## beta-NaFeO2-type LiInS₂
hybrid DFT (HSE06) results
computed smallest direct gap: 3.32 eV
computed energy gap including spin-orbit interaction: 3.29 eV
expt.: band gap 3.57 eV (orthorhombic, direct), band gap 3.56 eV (295 K, optical transmittance)